Computed values

With HSE06@PBE, we obtain for orthorhombic ordered W0.75Mo0.25Se1.5Te0.5 (Pmm2, #25) (under uniaxial strain of +2% in the [001] direction) a calculated bandgap energy of 1.1 eV.
Calculations on cubic TiRu (Pm-3m, #221) (P = 3 GPa) with optB88-vdW yield an average DOS within approximately ±0.2 eV of the Fermi level of 0.278 states/eV per atom and a ⟨vF⟩ of 6.798 10⁵ m/s.
Calculations on orthorhombic ordered CdGeS1.5Te0.5 (Pmmm, #47) with DFT (PBEsol) yield an average DOS within approximately ±0.2 eV of the Fermi level of 0.122 states/eV per atom.
With r2SCAN meta-GGA, we obtain for rhombohedral GaAl2B2N5 (R3m, #160) (with the lattice vectors of InAl2B2N5) a directionally averaged hole effective mass (harmonic mean) of 0.649 m₀.
Calculations on monoclinic IrPt7Ge2Si6 (Pm, #6) with r2SCAN meta-GGA yield a formation enthalpy of -0.6 eV per atom.
With PET-OMat-S (machine-learned potential), we obtain for monoclinic Au3PdSb (P2/m, #10) an atomic volume of 20 A^3/atom.
With MACE-MPA-0 (machine-learned potential), we obtain for YbScSi2 (Amm2) a formation enthalpy of -0.6 eV per atom.
Measurements on PbSnO3 (Fd-3m) find a band gap of 2.8 eV (powder, UV-vis diffuse reflectance). Calculations on tetragonal lead metastannate (P4mm, #99) with PBE0 yield a calculated Eg (direct) of 4.870 eV.
With DFT (PBEsol), we obtain for trigonal Ca3O2Se (P-3m1, #164) a bulk modulus of 84 GPa.
Calculations on 3R-MoS2 (R3m) (+3.6% uniaxial strain along [11-20]) with PBE+D3(BJ) yield an energy difference ΔE with respect to the unstrained lattice of 13.14 meV per atom and an axial stress under uniaxial loading (tensile positive) of 6.691 GPa.
Calculations on tetragonal ordered Sn0.5Ge0.5 (I-4m2, #119) with LAK yield an average DOS within approximately ±0.2 eV of the Fermi level of 0.066 states/eV per atom.
With rev-vdW-DF2, we obtain for Sn3GeSe8 (P2/m) an energy per atom referenced to the P-3m1 atomic arrangement of 0.789 meV per atom.
Calculations on RuNi3Cu2Al4 (P3m1) with DFT (PBEsol) yield a formation enthalpy of -0.3 eV per atom.
With r2SCAN meta-GGA, we obtain for orthorhombic ordered Hf0.75Zr0.25O2 (Pmm2, #25) an atomic volume of 11 A^3/atom.
Calculations on InAl3N3As (P3m1) (+2% biaxial strain in the (0001) plane) with PET-MAD-S 1.6 (machine-learned potential) yield an energy difference ΔE with respect to the unstrained lattice of 7.905 meV per atom and an average of the two in-plane principal stresses (tension taken as positive) of 4.379 GPa.
Experimentally, Se (P3121) has a bulk modulus of 9 GPa. Calculations on Se (P3121) with AM05 yield a bulk modulus of 16 GPa.